{"formula": "KNa4FeO4 (potassium sodium iron oxide)", "sg": "Pbca, orthorhombic", "xc": "r2SCAN+U", "formation energy relative to the convex hull [meV atom⁻¹]": 0.0, "calculated density [g/cm3]": 2.84}
{"formula": "BaMg3GeN4", "sg": "Cm, monoclinic", "xc": "r²SCAN", "E_f [eV per atom]": -0.80}
{"formula": "La2MgGa6 intermetallic", "sg": "P-3m1, trigonal", "xc": "r²SCAN", "B0 [GPa]": 68}
{"formula": "gadolinium aluminate (GdAlO3)", "sg": "R-3c, rhombohedral", "xc": "HSE06", "calculated smallest direct band-gap energy Eg,dir [eV]": 6.57, "lab value": "GdAlO3 (Pnma): optical gap = 7.08 eV (host exciton energy)"}
{"formula": "La3Pd6Ga2", "sg": "Im-3m", "xc": "r²SCAN", "E_f [eV per atom]": -0.84}
{"formula": "Rb2Tl2Br5 (rubidium thallium bromide)", "sg": "Ima2, orthorhombic", "xc": "r2SCAN+rVV10", "average Bader volume of Rb [Å³]": 30.9, "average Bader volume of Tl [Å³]": 29.8, "average Bader volume of Br [Å³]": 42.7}
{"formula": "TlScP2Se7", "sg": "C2, monoclinic", "xc": "r2SCAN+rVV10", "E_f [eV per atom]": -0.59}
{"formula": "calcium hexafluoroplatinate (CaPtF6)", "sg": "R-3, rhombohedral", "xc": "r²SCAN", "elastic shear modulus [GPa]": 14.3, "tensile modulus [GPa]": 34.0, "negative ratio of transverse to axial strain": 0.19, "calculated density [g/cm3]": 4.95, "bulk modulus [GPa]": 15.4, "universal anisotropy index (5G_V/GR + KV/KR − 6)": 6.8, "lab value": "density = 4.86 g/cm³ (LiSbF6 type, powder)"}
{"formula": "Na2CaNpTe4 (sodium calcium neptunium telluride)", "sg": "P2/m, monoclinic", "xc": "r2SCAN+rVV10", "CBM effective mass [m_0]": 2.90}
{"formula": "Co3Al4 intermetallic", "sg": "R-3m, rhombohedral", "xc": "r²SCAN", "B0 [GPa]": 145}
{"formula": "Ca5CuAg4 intermetallic", "sg": "P4/mmm, tetragonal", "xc": "r²SCAN", "plasma energy [eV]": 6.05, "RMS Fermi velocity [×10⁵ m/s]": 6.65, "figure of merit ρ0λ [×10⁻¹⁶ Ω m²]": 10.2, "ħω_p,min [eV]": 6.00, "maximum plasma frequency [eV]": 6.15, "best-axis ρλ [×10⁻¹⁶ Ω m²]": 10.1}
{"formula": "Ag6Au2Zn intermetallic", "sg": "C2/m, monoclinic", "xc": "r²SCAN", "R(450 nm) [%]": 71, "R(550 nm) [%]": 83, "R(633 nm) [%]": 88, "R(650 nm) [%]": 88}
{"formula": "Ca3Pd2Ge7 (calcium palladium germanide)", "sg": "Cmmm, orthorhombic", "xc": "r²SCAN", "R(450 nm) [%]": 52, "R(550 nm) [%]": 57, "R(633 nm) [%]": 66, "R(650 nm) [%]": 67}
{"formula": "RbCuSbCl6", "sg": "P1", "xc": "r2SCAN+rVV10", "effective hole mass 7° away from the [111] direction [m_0]": 7.1, "effective hole mass 6° away from the [1−10] direction [m_0]": 11, "effective hole mass 6° away from the [11−1] direction [m_0]": 20}
{"formula": "NbPd14Au", "sg": "P4/mmm", "xc": "r²SCAN", "E_f [eV per atom]": -0.16}
{"formula": "Mg30ZnVO32 (magnesium zinc vanadium oxide)", "sg": "P4/mmm, tetragonal", "xc": "HSE06", "calculated E_gap [eV]": 3.14}
{"formula": "Y2RhSi3 (yttrium rhodium silicide)", "sg": "P63/mmc, hexagonal", "xc": "r²SCAN", "yttrium 4d density of states at the Fermi energy per eV per yttrium atom": 0.35, "rhodium 4d density of states at the Fermi energy per eV per rhodium atom": 0.28, "silicon 3p density of states at the Fermi energy per eV per silicon atom": 0.15}
{"formula": "YbAuIn intermetallic", "sg": "P-62m, hexagonal", "xc": "r²SCAN", "λ_dip (reflectance) [nm]": 420, "R_min at the reflectivity dip [%]": 47}
{"formula": "Ta3Nb4Au intermetallic", "sg": "Pmmm, orthorhombic", "xc": "r²SCAN", "ρλ along the worst axis [×10⁻¹⁶ Ω m²]": 11.9}
{"formula": "Li2Pd2Cd2InSn", "sg": "P-4m2, tetragonal", "xc": "r²SCAN", "spectral extent of optical hyperbolicity [eV]": 0.00, "⟨ε2^inter⟩ (800–2500 nm)": 22}
{"formula": "3R-Gd2Co7", "xc": "r²SCAN", "occupation n_5d per Gd atom": 2.5, "centre of gravity of the occupied Gd 5d states with respect to the Fermi energy [eV]": -2.70, "occupation n_4f per Gd atom": 7.0, "centre of gravity of the occupied Gd 4f states with respect to the Fermi energy [eV]": -4.96, "occupation n_3d per Co atom": 7.7, "centre of gravity of the occupied Co 3d states with respect to the Fermi energy [eV]": -2.67}
{"formula": "Hf4Zn3In intermetallic", "sg": "Pmmm, orthorhombic", "xc": "r²SCAN", "occupation n_5p per In atom": 2.7, "centre of gravity of the occupied In 5p states with respect to the Fermi energy [eV]": -2.93}
{"formula": "C13H14FNO7S", "sg": "P21", "xc": "r2SCAN+rVV10", "Vzz(N) [×10²¹ V/m²]": 2.79, "EFG asymmetry parameter η at the N site": 0.32, "N NQCC (absolute value) [MHz]": 1.38, "highest N NQR frequency [MHz]": 1.15, "Vzz(S) [×10²¹ V/m²]": -2.16, "EFG asymmetry parameter η at the S site": 0.42}
{"formula": "Bi2TeSeCl2", "sg": "P3m1, trigonal", "xc": "r2SCAN+rVV10", "nearest-neighbour Bi–Se distance [angstrom]": 2.85, "nearest-neighbour Bi–Cl distance [angstrom]": 2.95, "nearest-neighbour Bi–Te distance [angstrom]": 3.00}